DFT results

PBEsol+D3(BJ) gives monoclinic RbKBa4Bi2O10 (C2/m) (remark: doubtful: it includes the strain energy of another functional's geometry) a mixing enthalpy with respect to Immm KBa2BiO5 and Immm RbBa2BiO5 of -0.225 meV per atom. HSE12s gives a substitutional Cd impurity at the Sc site in monoclinic Li2ScMnS4 (P2/m) (1 out of 4) a near-Fermi-level density of states (DOS, window half-width ≈ 0.4 eV) of 0.147 states/eV per atom, a spin polarization P close to the Fermi level of 86.32 %, a cell spin magnetic moment of 15 μ_B and a largest local magnetic moment (spin contribution) of 4.179 μ_B. r2SCAN+rVV10 gives neutral antisite Se on the Ga sublattice in a sheet of Ni5GaSe2 (supercell of 32 atoms) a work function of 4.74 eV. HISS gives the (110) surface of Sc4ZrRu5 (P4/mmm) (4.5 Å film) (remark: doubtful: it includes the strain energy of another functional's geometry) a specific surface energy of 2.34 J/m^2. SOGGA predicts that the (100) surface plane of orthorhombic VPtB (Cmcm) (film thickness 9.3 Å) has a work function of 4.81 eV. DFT (r2SCAN) predicts that Al substituting for Mg in MgTiTa (P4/nmm) (25% Al) has a near-Fermi-level density of states (DOS, window half-width ≈ 0.4 eV) of 0.882 states/eV per atom. DFT (LDA) gives neutral antisite Sb on the As sublattice in triclinic In2Al2AsSb3 (P1) (supercell of 32 atoms) a calculated width of the largest electronic gap close to EF of 0.206 eV and a calculated E_gap (HOMO-LUMO) of 0.206 eV. DFT (r2SCAN) predicts that orthorhombic BaSr2Y3Ag3In3 (Imm2) (remark: doubtful: it includes the strain energy of another functional's geometry) has a mixing enthalpy with respect to F-43m SrYAgIn and F-43m BaYAgIn of 3.844 meV per atom. HISS gives a substitutional Se impurity at the Cl site in tetragonal ThNCl (thorium nitride chloride) (P4/nmm) (1 out of 16) a calculated width of the largest electronic gap close to EF of 3.855 eV, a calculated E_gap (HOMO-LUMO) of 0.000 eV, a cell spin magnetic moment of 1 μ_B and a largest local magnetic moment (spin contribution) of 0.259 μ_B. Experiment gives undoped ThNCl (P4/nmm) a band gap of 3.79 eV (UV-vis diffuse reflectance). DFT-PBEsol predicts that the (111) surface plane of cubic Co3Ni (Pm-3m) (film thickness 4.0 Å) has a work function of 5.14 eV. DFT (r2SCAN) predicts that Ce substituting for Nb (12-fold site) in Nb5Se4 (I4/m) (1 in 15) has a near-Fermi-level density of states (DOS, window half-width ≈ 0.4 eV) of 0.598 states/eV per atom. EV93 predicts that neutral antisite In on the Sb sublattice in hexagonal Ti4InSbN2 (P-6m2) (supercell of 32 atoms) has a near-Fermi-level density of states (DOS, window half-width ≈ 0.4 eV) of 0.624 states/eV per atom.